- C16H22Br6F2N2Sn (P-1): HSE06+D3(BJ) (remark: doubtful: the cell isn't fully relaxed) calculated minimum direct band gap 3.285 eV, arithmetic mean of the Voigt and Reuss shear moduli 3.47 GPa, VRH Young's modulus 9.38 GPa, Voigt-Reuss-Hill Poisson ratio ν_VRH 0.350 [experimental value: optical gap 2.58 eV]
- La3LuCo4Sn2 (Amm2), at 4.5 GPa: GGA-PBEsol longest Sn–neighbour distance in the first coordination sphere 3.296 Å, volumetric change -4.881 %